Simulation summary

Ta2NbC3 [P-6] / PBE / density of states N(E) averaged over approximately E$_F$ ± 0.2 eV: 0.606 states/eV per atom
rhombohedral Al1 Ti1 [R$\bar{3}$m] / WC / density of states N(E) averaged over approximately E$_F$ ± 0.2 eV: 1.127 states/eV per atom / avg. Fermi velocity v$_F$: 2.855 10⁵ m/s
tetragonal C1 Cr2 N1 Nb2 [P4mm], -2.25% equibiaxial strain in (001), other strain components zero / LDA / density of states N(E) averaged over approximately E$_F$ ± 0.2 eV: 0.358 states/eV per atom / strain energy: 30.13 meV/atom / mean in-plane normal stress in the tension-positive convention: -20.94 GPa
monoclinic B8 Co1 Cr1 [C2/m] / PBE / density of states N(E) averaged over approximately E$_F$ ± 0.2 eV: 0.332 states/eV per atom
monoclinic In1 S3 Sb1 [C2/m], lattice parameters set to BiSbS$_3$ values / LDA (remark: doubtful) / density of states N(E) averaged over approximately E$_F$ ± 0.2 eV: 0.125 states/eV per atom
orthorhombic Co5 Ru3 [Pmm2] / revTPSS / density of states N(E) averaged over approximately E$_F$ ± 0.2 eV: 1.118 states/eV per atom / spin polarization around the Fermi energy: -12.34 % / largest local magnetic moment (spin contribution): 1.686 μ_B
rutile NbO$_2$, pressure: 4 GPa / r2SCAN / density of states N(E) averaged over approximately E$_F$ ± 0.2 eV: 0.438 states/eV per atom
orthorhombic Al1 O6 Sb2 Ti1 [Pmm2], pressure: 7.5 GPa / PBE / density of states N(E) averaged over approximately E$_F$ ± 0.2 eV: 0.270 states/eV per atom / spin polarization around the Fermi energy: 33.45 % / largest local magnetic moment (spin contribution): 0.287 μ_B
B1 LaS / PBE / density of states N(E) averaged over approximately E$_F$ ± 0.2 eV: 0.472 states/eV per atom / avg. Fermi velocity v$_F$: 8.497 10⁵ m/s
trigonal Mo1 N2 Ta1 [P$\bar{3}$m1], -1.6% isotropic strain within the (10$\bar{1}$0) plane / BLYP / density of states N(E) averaged over approximately E$_F$ ± 0.2 eV: 0.422 states/eV per atom / avg. Fermi velocity v$_F$: 5.613 10⁵ m/s / strain energy: 11.26 meV/atom / mean in-plane normal stress in the tension-positive convention: -10.15 GPa
tetragonal Ba1 Co2 La1 O6 [P4/mmm], ferromagnetic configuration / PBE / density of states N(E) averaged over approximately E$_F$ ± 0.2 eV: 0.804 states/eV per atom / spin polarization around the Fermi energy: -77.15 %
tetragonal Si1 Zr2 [I4/mcm] / PBE / density of states N(E) averaged over approximately E$_F$ ± 0.2 eV: 0.544 states/eV per atom
δ-Pd$_2$Al$_3$ [P$\bar{3}$m1], +3% isotropic strain within the (11$\bar{2}$0) plane / PBEsol / density of states N(E) averaged over approximately E$_F$ ± 0.2 eV: 0.243 states/eV per atom / mean in-plane normal stress in the tension-positive convention: 6.689 GPa
rhombohedral Bi1 Fe1 O3 [R3c], +2% isotropic strain within the (10$\bar{1}$0) plane / WC / density of states N(E) averaged over approximately E$_F$ ± 0.2 eV: 0.600 states/eV per atom / spin polarization around the Fermi energy: -58.05 % / largest local magnetic moment (spin contribution): 2.424 μ_B; vs experiment: Bi1 Fe1 O3 (R3c): ordered moment 3.9 μB (for Fe, give or take 0.2, including the spin that spreads onto neighbouring oxygen, at 5 K, by inelastic neutron scattering, on a single crystal)
rock-salt HfN / PBEsol / density of states N(E) averaged over approximately E$_F$ ± 0.2 eV: 0.300 states/eV per atom / avg. Fermi velocity v$_F$: 11.01 10⁵ m/s / Hill shear modulus: 171.2 GPa / VRH-averaged elastic modulus E: 429.6 GPa / C11: 650.3 GPa / C12: 112.7 GPa; vs experiment: shear modulus 202 GPa (cubic), Young's modulus 464 GPa (NaCl type), C11 679 GPa (rock salt), C12 119 GPa (295 K, neutron scattering)
rhombohedral Co1 Ni3 [R$\bar{3}$m] / r2SCAN / density of states N(E) averaged over approximately E$_F$ ± 0.2 eV: 1.052 states/eV per atom / avg. Fermi velocity v$_F$: 3.472 10⁵ m/s / spin polarization around the Fermi energy: -73.85 % / largest local magnetic moment (spin contribution): 1.895 μ_B; vs experiment: Co1 Ni3 (Fm-3m): ordered moment 1.9 μB (for Co, neutron diffraction)